Simulation summary

Compound; Space group; System; Functional; Remark; Volume [Å³ per atom]; experiment
BaCuSb; P63/mmc; -; DFT (PBEsol); -; 28.1; -
Ta5Cr4Ni; P4/mmm; -; HISS; -; 14.5; -
TiSSe; I212121; -; r2SCAN meta-GGA; -; 27.7; -
MgTi4Ag2Zn; R-3m; -; vdW-DF2; -; 18.5; -
tetragonal TaRu; -; (100) plane strained biaxially by -1%; TM; -; 15.5; unstrained TaRu (P4/mmm): volume 15.37 Å³/atom (diffraction)
V3Nb3Ge2Si; P-62m; -; DFT-LDA; doubtful; 14.6; -
HfSc2PdCu2Zn3; Amm2; (001) plane strained biaxially by -0.75%; r2SCAN meta-GGA; -; 16.2; -
Ni6AgCu; C2/m; -; HSE06 hybrid DFT; doubtful; 12.6; -
Fe3PtNi4; Pmmm; under uniaxial strain of -0.5% in the [100] direction; EAM (force field); -; 11.3; -
cotunnite-type CaH2; Pnma; -; DFT-LDA; -; 11.0; volume 12.23 Å³/atom (293 K, diffraction)
PICl6; P-421m; -; r2SCAN+D4; -; 30.6; -
MnCo3Al2Ga2; P4mm; -; MACE-MPA-0 (machine-learned potential); -; 12.2; -
Mn4Al; I4/m; -; r2SCAN meta-GGA; -; 11.0; -
ZrAuSn; P63/mmc; -; DFT (PBEsol); -; 20.0; -
Mn3AlB4; Pmmm; +1% biaxial strain in the (001) plane; r2SCAN+rVV10; doubtful; 9.0; -
CH4Sb2Te; P21212; at a pressure of 0.5 GPa; HSE06+D3; -; 25.2; -